According to BEEF-vdW, C15 Co$_{2}$Nb has an a-axis lattice constant of 6.757 Å. Measurements on it find a = 6.76 Å (C15).

According to DD-RSH-CAM with spin-orbit coupling, B1 silver chloride (geometry optimized with r2SCAN) has a calculated direct gap E$_{g}$^dir of 5.48 eV. In the lab, it shows a smallest direct gap of 5.1 eV (roughly, at an unstated temperature, from the absorption edge).

According to r²SCAN+D3, rutile FeF2 in P42/mnm (remark: D3 may have made this false) has a spin moment per Fe atom of 3.39 Bohr magnetons. In experiments on it, the ordered moment is 4 μB (for Fe, 23 K).

According to optB88-vdW, vaesite (nickel disulfide) has a bulk modulus K of 97 GPa. Experiment gives NiS2 (Pa-3) a bulk modulus of 109 GPa (vaesite, linear P-V fit to 4 GPa, static compression).

At the r²SCAN+D3 level, trigonal Cs$_{2}$HfF$_{6}$ (cesium hexafluorohafnate) in P-3m1 (remark: the highest of several in any direction) shows a zone-center LO phonon frequency of 535 1/cm.

At the OFR2 level, δ-SnAu shows an a-axis lattice constant of 4.325 Å and a unit-cell parameter c of 5.577 Å. As measured, it has a = 4.323, c = 5.523 Å (NiAs (B8) type, powder, X-ray diffraction).

According to PBE0, rock-salt CaO in Fm-3m has an ε(0) of 14. Measurements on it find a static permittivity of 11.8 (283 K, at 2 MHz).

According to PBEsol, Reuss's bound at 300 K, on the crystal relaxed again in that, Ca2Fe2O5 in Pnma has a bulk modulus K of 119 GPa.